At the MACE-MPA-0 (machine-learned potential) level, C3Ge3Pb2 in No. 42 (remark: without LO-TO splitting) shows a maximum zone-center phonon frequency (no LO-TO splitting) of 487 cm⁻¹.
At the GAM level, La2O2PSbZn2 in No. 99 (remark: without LO-TO splitting) shows a maximum zone-center phonon frequency (no LO-TO splitting) of 389 cm⁻¹.
At the hybrid DFT (HSE06) level, CuIrZr in No. 63 (remark: without LO-TO splitting) shows a maximum zone-center phonon frequency (no LO-TO splitting) of 232 cm⁻¹.
According to DFT (r2SCAN), LaPd2Au in P4/mmm (remark: without LO-TO splitting) has a maximum zone-center phonon frequency (no LO-TO splitting) of 147 cm⁻¹.
At the DFT (r2SCAN) level, AsGaNa in No. 12 (applied [001]–[010] shear of +1.12%) (remark: without LO-TO splitting) shows a maximum zone-center phonon frequency (no LO-TO splitting) of 263 cm⁻¹.
According to DFT (r2SCAN), FH4Li5 in No. 166 (remark: without LO-TO splitting) has a maximum zone-center phonon frequency (no LO-TO splitting) of 1150 cm⁻¹.
According to DFT-PBEsol, C2Ta2Zr in No. 71 (remark: without LO-TO splitting) has a maximum zone-center phonon frequency (no LO-TO splitting) of 661 cm⁻¹.
According to PET-MAD-S 1.6 (machine-learned potential), IrMgRuTi in No. 216 (-2% (111) biaxial strain) (remark: without LO-TO splitting) has a maximum zone-center phonon frequency (no LO-TO splitting) of 347 cm⁻¹.
At the MACE-MPA-0 (machine-learned potential) level, BaAuSi2P3 in P21/m (remark: without LO-TO splitting) shows a maximum zone-center phonon frequency (no LO-TO splitting) of 396 cm⁻¹.
According to r2SCAN+D3(BJ), HfSn2Se6 in R-3 (+1.2% uniaxial strain along [11-20]) (remark: without LO-TO splitting) has a maximum zone-center phonon frequency (no LO-TO splitting) of 237 cm⁻¹.
At the DFT (LDA) level, Li3Ga in Fm-3m (-1.2% biaxial strain in the (110) plane) (remark: without LO-TO splitting) shows a maximum zone-center phonon frequency (no LO-TO splitting) of 444 cm⁻¹.
According to hybrid DFT (HSE06), V3IrPt2 in C2/m (remark: without LO-TO splitting) has a maximum zone-center phonon frequency (no LO-TO splitting) of 266 cm⁻¹.
According to PET-OMAD-S+D3(BJ) (machine-learned potential), chalcopyrite CdSnAs2 in I-42d (remark: without LO-TO splitting) has a maximum zone-center phonon frequency (no LO-TO splitting) of 234 cm⁻¹.
At the SG4 level, half-Heusler GeNiZr (+1.5% (001) biaxial strain) (remark: without LO-TO splitting) shows a maximum zone-center phonon frequency (no LO-TO splitting) of 249 cm⁻¹.
At the hybrid DFT (HSE06) level, Ni3Sb in No. 139 (remark: without LO-TO splitting) shows a maximum zone-center phonon frequency (no LO-TO splitting) of 260 cm⁻¹.
At the DFT (r2SCAN) level, Na2LaScSeS3 in Pm (+1% biaxial strain in the (010) plane) (remark: without LO-TO splitting) shows a maximum zone-center phonon frequency (no LO-TO splitting) of 277 cm⁻¹.
According to DFT (r2SCAN), BiBrCa2 in No. 166 (ε_[0001] = +2%, uniaxial) (remark: without LO-TO splitting) has a maximum zone-center phonon frequency (no LO-TO splitting) of 201 cm⁻¹.
According to MACE-MPA-0 (machine-learned potential), ScAgZnAl in F-43m (+3% biaxial strain in the (001) plane) (remark: without LO-TO splitting) has a maximum zone-center phonon frequency (no LO-TO splitting) of 237 cm⁻¹.
According to SevenNet-0 (machine-learned potential), AuCd-type NbPt (ε_[001] = -0.8%, uniaxial) (remark: without LO-TO splitting) has a maximum zone-center phonon frequency (no LO-TO splitting) of 188 cm⁻¹.
According to SevenNet-0 (machine-learned potential), Mg6Zn2N in P4/mmm (remark: without LO-TO splitting) has a maximum zone-center phonon frequency (no LO-TO splitting) of 358 cm⁻¹.
At the DFT-PBEsol level, CaS2Sn in No. 129 (remark: without LO-TO splitting) shows a maximum zone-center phonon frequency (no LO-TO splitting) of 256 cm⁻¹.
According to DFT (r2SCAN), ordered MgS0.25Te0.75 in No. 160 (remark: without LO-TO splitting) has a maximum zone-center phonon frequency (no LO-TO splitting) of 364 cm⁻¹.
According to DFT-PBEsol, FeIrNi in No. 107 (remark: without LO-TO splitting) has a maximum zone-center phonon frequency (no LO-TO splitting) of 285 cm⁻¹.
At the hybrid DFT (HSE06) level, C4GeSi4Sn in No. 156 (remark: without LO-TO splitting) shows a maximum zone-center phonon frequency (no LO-TO splitting) of 881 cm⁻¹.
At the PET-MAD-S 1.6 (machine-learned potential) level, YTi2N3 in I4/mmm (remark: without LO-TO splitting) shows a maximum zone-center phonon frequency (no LO-TO splitting) of 610 cm⁻¹.
At the DFT (r2SCAN) level, AlAs3Ga3P in No. 160 ((11-20)-plane biaxial strain: +2.4%, cell clamped out of plane) (remark: without LO-TO splitting) shows a maximum zone-center phonon frequency (no LO-TO splitting) of 362 cm⁻¹.
At the DFT (r2SCAN) level, InAl2PAs2 in Cm (remark: without LO-TO splitting) shows a maximum zone-center phonon frequency (no LO-TO splitting) of 416 cm⁻¹.
At the DFT (r2SCAN) level, As6Hf4PbSi in No. 121 (remark: without LO-TO splitting) shows a maximum zone-center phonon frequency (no LO-TO splitting) of 264 cm⁻¹.
At the DFT (r2SCAN) level, SrCuGe in P63/mmc (+1.6% biaxial strain in the (11-20) plane) (remark: without LO-TO splitting) shows a maximum zone-center phonon frequency (no LO-TO splitting) of 221 cm⁻¹.
At the PET-OMat-S (machine-learned potential) level, Al2Ga4N4PSb in No. 8 (remark: without LO-TO splitting) shows a maximum zone-center phonon frequency (no LO-TO splitting) of 647 cm⁻¹.
According to DFT-PBEsol, BaSrHfS4 in P21/m (remark: without LO-TO splitting) has a maximum zone-center phonon frequency (no LO-TO splitting) of 403 cm⁻¹.
Experimentally, LuN (Fm-3m) has a highest zone-centre phonon of 273 cm⁻¹ (film, far-infrared FTIR). According to DFT-PBEsol, zinc blende lutetium nitride (remark: without LO-TO splitting) has a maximum zone-center phonon frequency (no LO-TO splitting) of 478 cm⁻¹.